First-principles data

With r2SCAN+rVV10, we obtain for tetragonal MgTe in P4/m, tetragonal a volume of 42.8 Å³/atom. When MgTe (P63mc) is measured, the volume is 32.42 Å³/atom (diffraction).